Simulation summary

1. Nb2AlMo in Fm-3m: DFT (LDA) volume 16.1 Å^3/atom
2. TaTi4W5 in P4/mmm: r2SCAN+D3(BJ)+SOC volume 15.8 Å^3/atom
3. 3R-InAgO2: DFT-r2SCAN volume 14.8 Å^3/atom [lab value: volume = 14.63 Å³/atom (diffraction)]
4. NiS2 in Pnnm: DFT-r2SCAN volume 14.9 Å^3/atom [lab value: NiS2 (Pa-3): volume = 15.24 Å³/atom (135 K, diffraction)]
5. AgCuSb2Se4 in Pmn21, #31: MACE-MPA-0 (machine-learned potential) volume 26.4 Å^3/atom
6. zinc-blende BeS in F-43m, -1% biaxial strain in the (001) plane: SevenNet-l3i5 (machine-learned potential) volume 14.3 Å^3/atom
7. RbKNaP in P63mc: DFT-r2SCAN volume 32.2 Å^3/atom
8. In5N3As2 in C2, #5: SevenNet-0 (machine-learned potential) volume 20.5 Å^3/atom